| crystal | symmetry | system | theory | volume [Å³/atom] | experiment |
|---|---|---|---|---|---|
| ZrS | P4/nmm | (001)-plane biaxial strain: -0.75% | SevenNet-l3i5 (machine-learned potential) | 18.0 | unstrained ZrS (P4/nmm): volume 19.88 Å³/atom (diffraction) |
| HgPbSeTe | R3m | - | GGA-PBE | 29.9 | - |